- La2MnTiS6 (Fm-3m): DFT (PBE) volume 20.5 Å³ per atom
- 1T-zirconium diselenide (P-3m1): GFN1-xTB (tight binding) (remark: doubtful: it relaxed to a cell whose proportions differ from the given one's by over 8%) volume 24.4 Å³ per atom
- HfFe6Ge6 (P6/mmm): PET-OMat-S (machine-learned potential) volume 13.7 Å³ per atom; vs measured: volume 13.47 Å³/atom (diffraction)
- Co2PdFe (P21/m), ε_biax = -0.75% in the (001) plane: MACE-MPA-0 (machine-learned potential) volume 12.5 Å³ per atom
- niobium disulfide (NbS2) (P-3m1), ε_biax = +2% in the (0001) plane: r²SCAN+rVV10 volume 20.0 Å³ per atom
- B2NP (P-6m2): rev-vdW-DF2 volume 12.2 Å³ per atom
- Ga2PSb (R3m): DFT (PBE) volume 25.3 Å³ per atom
- Si2GeSn (Pmm2): SevenNet-l3i5 (machine-learned potential) volume 24.5 Å³ per atom
- Cs2TaNbO6 (Pmm2), ε_biax = -2.4% in the (001) plane: PET-MAD-S 1.6+D3(BJ) (machine-learned potential) volume 17.5 Å³ per atom
- tin monosulfide (SnS) (P63mc): CHGNet 0.3.0 (machine-learned potential) volume 30.5 Å³ per atom; vs measured: SnS (Pnma): volume 24.31 Å³/atom (diffraction)
- double perovskite Sr2CrMoO6 (Fm-3m): DFT (PBEsol) volume 11.7 Å³ per atom
- Al3GaO6 (R3), P = 4 GPa: DFT-LDA volume 8.6 Å³ per atom
- LiAlPF (P63mc): PET-MAD-S 1.6 (machine-learned potential) volume 13.4 Å³ per atom
- Pb3Zr2SnO9 (P4/mmm), P = 3 GPa: PET-OMat-S (machine-learned potential) volume 14.2 Å³ per atom
- Cd3Zn3S5Se (P3m1), under uniaxial strain of +3% in the [11-20] direction: DFT (PBEsol) volume 22.7 Å³ per atom
- ScSbS3 (Immm), P = 4 GPa: PET-OMAD-S (machine-learned potential) volume 19.5 Å³ per atom